First-principles data

According to r²SCAN+rVV10, LaScO₃(100) (Pnma)/CuGaSe₂(110) (I-42d) has a work per unit area to separate the interface into two free surfaces of 1.12 J/m2, a shortest interfacial contact distance of 1.88 Å and an interface dipole of -1.20 eV.
At the r²SCAN+rVV10 with HSE06 band edges level, the Ir(110)/ML WS₂ junction (remark: this method failed a lab check: a barrier's change between two contacts, against spectra) shows an n-type barrier height of 0.984 eV and a p-type barrier height of 1.08 eV.
According to r²SCAN+rVV10, MoSe₂(0001) (P6₃/mmc)/Cs₂P₃(111) (Fmmm) has a work per unit area to separate the interface into two free surfaces of 0.319 J/m2, a shortest interfacial contact distance of 3.50 Å and an interface dipole of 1.75 eV.
According to r²SCAN+rVV10 with HSE06 band edges, Fm-3m AgBr(100) on P-3m1 Nd2O2S(0001), fit 2 (remark: 4f levels left out) has a valence band lineup (AgBr measured from Nd₂O₂S) of 0.249 eV and a conduction band lineup (AgBr measured from Nd₂O₂S) of -1.70 eV.
According to r2SCAN meta-GGA, AlGaCu₂S₄ in I-4 has a heat of formation of -0.8 eV per atom.
According to r²SCAN+rVV10, Pt₂Si₃(0001) (P6₃/mmc)/NiSb(0001) (P6₃/mmc) has a shortest interfacial contact distance of 2.32 Å and a ΔΦ (Pt₂Si₃ relative to NiSb) of -0.155 eV.
At the r2SCAN meta-GGA level, Cu2TiAl in Fm-3m shows a cell volume per atom of 13 Å³/atom. In the lab, Cu2TiAl (Fm-3m) shows a volume of 13.66 Å³/atom (diffraction).
At the r²SCAN+rVV10 with HSE06 band edges level, Fm-3m AgBr(100) on R-3m Ba3Nb2O8(01-12) shows a valence band lineup (AgBr measured from Ba₃Nb₂O₈) of 1.93 eV and a conduction band lineup (AgBr measured from Ba₃Nb₂O₈) of -2.31 eV.
At the r²SCAN+rVV10 with HSE06 band edges level, monolayer phosphorene on Ca2N (remark: the sheet didn't stay whole; this method failed a lab check: a barrier's change between two contacts, against spectra) shows an n-type barrier height of 0.338 eV and a p-type barrier height of 1.18 eV.
According to r²SCAN+rVV10 with HSE06 band edges, the InS(101) (Pnnm)/InN(10-10) (P6₃mc) heterojunction has a valence band lineup (InS measured from InN) of 1.13 eV and a conduction band lineup (InS measured from InN) of 2.33 eV.
At the r²SCAN+rVV10 level, RuAl(110)/LaAlO₃(10−10) shows an interfacial separation of 1.53 Å.
According to r²SCAN+rVV10, F-43m AlP(100) on Pnma SrCaGe(001) has a work per unit area to separate the interface into two free surfaces of 1.63 J/m2, a shortest interfacial contact distance of 2.32 Å and an interface dipole of 2.46 eV.
At the r²SCAN+rVV10 level, Ti₂AlC(0001) (P6₃/mmc)/BaZnOS(010) (Cmcm) (remark: this method failed a lab check: work of separation) shows a work per unit area to separate the interface into two free surfaces of 1.89 J/m2.
At the r²SCAN+rVV10 level, Ni₂B(110) (I4/mcm)/Co(10-10) (P6₃/mmc) shows a shortest interfacial contact distance of 2.29 Å.
At the r²SCAN+rVV10 level, SrMg₂Sb₂(0001) (P-3m1)/SrTiO₃(100) (Pm-3m) shows a work per unit area to separate the interface into two free surfaces of 1.35 J/m2, a shortest interfacial contact distance of 2.03 Å and an interface dipole of -0.172 eV.
According to HSE06 with r²SCAN's spin-orbit shift, a PtTeSe/PtSTe van der Waals heterostructure has a calculated bandgap of PtSTe of 1.23 eV and a calculated bandgap of PtTeSe of 1.13 eV.
At the r²SCAN+rVV10 level, Cd(0001) on MgF2(110) (rutile structure) (remark: this method failed a lab check: a work of adhesion's change between two substrates) shows a reversible work per unit area to separate the interface into two free surfaces of 0.370 J/m2, a work of adhesion (capped at twice the metal surface energy) of 0.373 J/m2 and a Young–Dupré contact angle of 101 degrees.
At the r²SCAN+rVV10 level, ThIr₅(10-10) (P6/mmm)/SrBi₂Ta₂O₉(110) (Cmc2₁) shows a shortest interfacial contact distance of 2.10 Å and an interface dipole of -0.220 eV.
At the r2SCAN meta-GGA level, ZrGe2 on CdS(000-1) shows a specific interfacial energy of -1.04 J/m2.
According to r²SCAN+rVV10, Sr(111)/Mo₂C(111) has a reversible work per unit area to separate the interface into two free surfaces of 2.14 J/m2, a Young–Dupré contact angle of 0 degrees and an interfacial separation of 1.92 Å.
According to r²SCAN+rVV10 with HSE06 band edges, the SrO(100) (Fm-3m)/ZrO₂(100) (P4₂/nmc) heterojunction, fit 3 has a valence band lineup (SrO measured from ZrO₂) of 0.174 eV and a conduction band lineup (SrO measured from ZrO₂) of -0.744 eV.
At the r²SCAN+rVV10 level, a PbBi₂Te₄/GaS van der Waals heterostructure shows an E_bind of 12.8 meV/Å², an interlayer spacing of 3.57 Å and an interface dipole of 0.0385 eV.
At the r2SCAN meta-GGA level, La2HgO4 in Pnma shows a calculated smallest direct gap of 3.04 eV.
According to r²SCAN+rVV10, Fddd RuAl2(001) on F-43m CdTe(111)B, fit 2 has a work per unit area to separate the interface into two free surfaces of 1.31 J/m2, a shortest interfacial contact distance of 2.45 Å and an interface dipole of 0.404 eV.